## ordered Mg$_{0.5}$Zn$_{0.5}$Se (space group R-3m, No. 166), +2% uniaxial deformation along [0001]
PET-OMat-S (machine-learned potential) results
remark: without LO-TO splitting
top optical phonon: 251 cm-1

## In (indium) (space group I4$_1$/amd, No. 141)
PBE results
remark: doubtful
volume: 28 Å³/atom
observed: In (I4/mmm): volume 26.14 Å³/atom (diffraction)

## ordered Hf$_{0.2}$Ti$_{0.8}$Se$_2$ (space group P-3m1, No. 164), -1.2% isotropic strain within the (0001) plane
optB88-vdW results
volume: 23 Å³/atom

## NiFe (space group C2/m, No. 12)
PBE results
lattice constant a: 8.352 Å
lattice constant b: 2.526 Å
lattice constant c: 4.399 Å
density: 8.327 g/cm³
mean distance to the nearest neighbour: 2.466 Å
β of the conventional cell: 100.1 °
observed: NiFe (tetrataenite, P4/mmm): density 8.28 g/cm³

## AlSbFe2O6 (space group R3)
PBEsol results
volume: 11 Å³/atom

## MgSnO$_2$ (space group P4/nmm, No. 129)
r²SCAN results
mean electron mass: 0.47 m_e

## ordered PbGe$_{0.5}$Sn$_{0.5}$ (space group R3m, No. 160)
PBE results
elastic constant C13: 25.27 GPa
elastic constant C33: 55.55 GPa
elastic constant C44: 11.25 GPa
Poisson's ratio (Hill average): 0.348
longitudinal speed of sound in a polycrystal: 2.675 km/s
transverse speed of sound in a polycrystal: 1.292 km/s

## Ni8SiGe3 (space group P-6m2), at 12 GPa
PBE results
change in volume: -5.663 %

## CuCoNi2Al4 (space group Pmmm), -1% uniaxial strain along [010]
PBEsol results
longest distance from Cu to its first shell of neighbours: 2.521 Å
mean transverse strain: 0.404 %

## MgMn$_5$O$_8$ (space group C2, No. 5)
r²SCAN results
largest spin moment on one atom: 4.420 μB

## ordered YGa$_{0.5}$Al$_{0.5}$O$_3$ (space group R3, No. 146)
PBEsol results
energy of formation: -3.1 eV/atom

## HfSTe, sheet, biaxially strained in plane by +1%
r²SCAN results
remark: doubtful
electron affinity: 4.5 eV

## ordered TlGeCl$_{1.5}$Br$_{1.5}$ (space group P-4m2, No. 115), under 1 GPa
PBEsol results
volume: 28 Å³/atom

## ordered MoSe$_{0.5}$Te$_{1.5}$ (space group P3m1, No. 156), +1% uniaxial deformation along [0001]
rVV10 results
volume: 25 Å³/atom

## Sr$_4$V$_2$TlO$_9$ (space group Fmm2, No. 42)
r²SCAN results
net moment: 0.1 μB/atom

## Ag$_3$Cu$_9$Sn$_4$ (space group Pm, No. 6), +4.5% uniaxial deformation along [001]
r²SCAN+D3(BJ) results
density of states within about 0.4 eV of the Fermi level: 0.259 states/eV per atom